Calculated properties

At the r2SCAN+U+rVV10 level, AgBr$_8$Co$_2$Cs$_3$ (P-3m1, trigonal) shows an effective mass of conduction electrons within the a–b plane of 4.4 m_e and an effective mass of electrons along the crystallographic c axis of 16 m_e.
According to r2SCAN+rVV10, C18H12N4 (P-1) has a cell volume per atom of 10.4 Å^3/atom. As measured, it has a volume of 11.19 Å³/atom (295 K, diffraction).
According to r²SCAN, CaMg$_4$Y$_3$ (P4/mmm, tetragonal) has an Y 4d orbital occupancy per atom of 2.5 and a centroid of the occupied Y 4d PDOS (E$_F$ = 0) of -1.04 eV.
According to r2SCAN+rVV10, CdFKSe (P6$_3$mc, hexagonal) has a nearest-neighbour Cd–F distance of 2.18 Å, a nearest-neighbour K–F distance of 2.60 Å and a nearest-neighbour Cd–Se distance of 2.62 Å.
According to r2SCAN+rVV10, Cs$_2$H$_2$Pd (Pnnm, orthorhombic) has a m$_e$* of 0.62 m_e.
At the r²SCAN level, Ag2HfF6 (P-62m) shows an Ag 4d orbital occupancy per atom of 10, a centroid of the occupied Ag 4d PDOS (E$_{VBM}$ = 0) of -0.38 eV, a Hf 5d orbital occupancy per atom of 1.4, a centroid of the occupied Hf 5d PDOS (E$_{VBM}$ = 0) of -5.19 eV, a F 2p orbital occupancy per atom of 5.6 and a centroid of the occupied F 2p PDOS (E$_{VBM}$ = 0) of -3.98 eV.
According to r²SCAN, Mg2Pd8Te (Immm) has a theoretical bandgap energy of 0.00 eV.
At the r²SCAN level, Cu2BeGeS4 (I-42m) shows an ab-plane hole mass of 0.75 m_e and a c-axis hole mass m$_h$,c of 0.72 m_e.
At the GW (G0W0@r2SCAN) level, ZnAs (Pbca) shows a theoretical bandgap energy of 0.88 eV. Experiment gives it a band gap of 0.9 eV (diffuse reflectance).
At the r²SCAN level, As$_2$BaBe$_2$O$_8$ (P-3m1, trigonal) shows an abs(C$_Q$) for Be of 0.097 MHz, a highest Be NQR frequency of 0.048 MHz, a V$_{zz}$ at the As nucleus of -1.11 ×10²¹ V/m², an As quadrupolar asymmetry parameter η$_Q$ of 0.00, an abs(C$_Q$) for As of 8.34 MHz and a highest As NQR frequency of 4.17 MHz.
At the r²SCAN level, AgPt$_8$Sr$_3$ (R3m, rhombohedral) shows a V$_{zz}$ at the Ag nucleus of -0.96 ×10²¹ V/m² and an Ag quadrupolar asymmetry parameter η$_Q$ of 0.00.
According to r²SCAN, Mg$_8$NiZn$_2$ (C2/m, monoclinic) has a ħω_p (intraband, unscreened) of 6.09 eV, a minimum Drude plasma frequency over polarization directions of 5.64 eV, a lowest plasmon energy of 11.60 eV, a −Re(ε)/Im(ε) at a wavelength of 633 nm of 1.0, a solar absorptance α$_s$ (opaque) of 22 % and a daylight transmittance of a 10 nm film of 17 %.
According to r²SCAN, YPtAl (Pnma) has a total DOS at the Fermi energy calculated with SOC of 0.46 per eV per atom and a cohesive energy with SOC of 5.51 eV atom⁻¹.
At the r²SCAN level, Ca$_8$CuMg$_2$ (C2/m, monoclinic) shows an E$_{form}$ of 0.00 eV atom⁻¹.
According to r²SCAN, Ba$_2$Co$_{12}$Si$_7$ (P-6, hexagonal) has a mean Bader charge on barium atoms of 1.09 e, a mean Bader charge on cobalt atoms of -0.29 e and a mean Bader charge on silicon atoms of 0.18 e.
According to r2SCAN+rVV10, AuSn4Te5 (I4/mmm) has a mean atoms-in-molecules (AIM) basin volume for Au of 25.3 Å^3, a mean atoms-in-molecules (AIM) basin volume for Sn of 24.8 Å^3 and a mean atoms-in-molecules (AIM) basin volume for Te of 34.4 Å^3.